Within HSEsol, NaZnI₃ (C2/m) is found to have a calculated direct gap Eg,dir of 3.498 eV and a 50th-percentile optical transition energy of 7.210 eV.

B20 FeSi was studied in N12, where its photon energy at which the absorption coefficient reaches 10 μm⁻¹ equals 0.337 eV, its optical reflectivity at a wavelength of 589 nm equals 48.79 %, its refractive index at 589 nm equals 4.217, its 589 nm extinction coefficient equals 2.392, its refractive index at 193 nm equals 2.844 and its 193 nm extinction coefficient equals 3.103.

Pd₈CoCuIn₆ (I4/mmm) was studied in SOGGA (remark: doubtful: it includes the strain energy of another functional's geometry), where its formation energy equals -0.39 eV/atom.

Within AFQMC, CsMgF3 (Pm-3m) (started as Pm-3m) is found to have a cohesive energy (E_coh) of 4.492 eV/atom.

Within PBEsol, W₃Ir (Pm3̄n) is found to have a volume of 15.4 Å3/atom.

Within r²SCAN, BeTl2SiTe4 (Fmm2) is found to have a hole effective mass mh* harmonically averaged over directions of 0.527 m_e.

Within vdW-DF2, NbMoSi (Pnma) (at 5 GPa) is found to have a calculated band-gap energy of 0.00 eV.

ordered NbW₀.₅Mo₀.₅ (Fm3̄m) was studied in SevenNet-l3i5 (machine-learned potential), where its lowest Γ-point phonon frequency excluding acoustic modes (imaginary reported as negative) equals 122.1 cm⁻¹.

Within PBEsol, Mn₄Co₈ZnIn₃ (Pm3̄m) is found to have a mean density of states in a window of roughly ±0.4 eV centred on EF of 1.014 states/eV per atom, a degree of spin polarisation around EF of 24.67 % and a highest spin magnetic moment among all atomic sites of 3.178 μ_B.

Within GW (G0W0@r²SCAN), SnBr2 (P42/mnm) is found to have a calculated direct gap Eg,dir of 2.664 eV. Experiment gives SnBr2 (Pnma) a band gap of 3.4 eV (powder, 300 K, diffuse reflectance).

Within PET-OMat-S (machine-learned potential), V₄Pd₅Pt₃ (C2) is found to have a volume of 14.5 Å3/atom.

Cd₂OSe (I4̄2d) (at 8 GPa) was studied in HSE06, where its crystallographic density Dx equals 6.658 g cm⁻³, its mean nearest-neighbour distance equals 2.263 Å, its minimum first-shell distance around O equals 2.157 Å, its distance from O to its farthest first-shell neighbor equals 2.157 Å and its change in cell volume equals -8.532 %.